Computed values

| Formula | Space group | Case | experiment | Method | Remark | Result |
|---|---|---|---|---|---|---|
| AuNb7 | No. 123 | - | - | DFT (r2SCAN) | - | lowest optical phonon at the zone centre (negative if imaginary) 93.91 cm⁻¹ |
| ceria (CeO2) | No. 225 | +3% shear strain between [001] and [110] | unstrained CeO2 (fluorite, Fm-3m): highest zone-centre phonon = 465 cm⁻¹ | DFT (r2SCAN) | without LO-TO splitting | highest zone-center phonon frequency 437 cm-1 |